{"formula": "orthorhombic CuSn4", "sg": "#68", "case": "+3% biaxial strain in the (010) plane", "xc": "DFT-r2SCAN", "atomic volume [Å^3/atom]": 24.4}
{"formula": "Ba2AgSb", "sg": "Fm-3m", "case": "+3% biaxial strain in the (001) plane", "xc": "optB88-vdW", "remark": "without LO-TO splitting", "maximum zone-center phonon frequency (no LO-TO splitting) [cm^-1]": 86}
{"formula": "AlB2-type MgB2", "sg": "#191", "xc": "DFT-PBE", "wavenumber of the lowest-lying optical phonon at the Brillouin zone centre (negative if imaginary) [cm^-1]": 335.2}
{"formula": "tetragonal NiMnSb", "sg": "#119", "xc": "DFT-PBE", "remark": "not the ground state", "atomic volume [Å^3/atom]": 17.4, "measured": "NiMnSb (F-43m): volume 17.35 Å³/atom (diffraction)"}
{"formula": "cubic NaBaTiBiO6", "sg": "#216", "case": "+2% uniaxial strain along [001]", "xc": "DFT-HSE06", "computed band gap [eV]": 1.84}
{"formula": "monoclinic ZrPtSe4", "sg": "#10", "xc": "PET-OMAD-S+D3(BJ) (machine-learned potential)", "wavenumber of the lowest-lying optical phonon at the Brillouin zone centre (negative if imaginary) [cm^-1]": -91.79}
{"formula": "trigonal ordered In0.75Ga0.25Se0.5S0.5", "sg": "#156", "case": "-3% biaxial strain in the (0001) plane, other dimensions held", "xc": "PBE+D3(BJ)", "wavenumber of the lowest-lying optical phonon at the Brillouin zone centre (negative if imaginary) [cm^-1]": 21.91}
{"formula": "β-Sb2Te3", "sg": "C2/m", "xc": "SevenNet-0+D3(BJ) (machine-learned potential)", "atomic volume [Å^3/atom]": 30.6, "measured": "Sb2Te3 (R-3m): volume 31.97 Å³/atom (302 K, diffraction)"}
{"formula": "Li2GaAlTe4", "sg": "I-4", "xc": "PET-MAD-S 1.6 (machine-learned potential)", "B0 [GPa]": 29}
{"formula": "cubic ZrCoP", "sg": "#216", "xc": "DFT-PBE", "formation energy per atom [eV per atom]": -0.99}
{"formula": "tetragonal ordered Hf0.5Zr0.25Ti0.25S2", "sg": "#111", "case": "at 10 GPa", "xc": "mBJ", "remark": "doubtful", "hole effective mass (harmonic mean over directions) [m_e]": 0.643}
{"formula": "Re4S3Se3Te2", "sg": "P3m1", "xc": "DFT (LDA)", "magnetic moment per atom [μB per atom]": 0.00}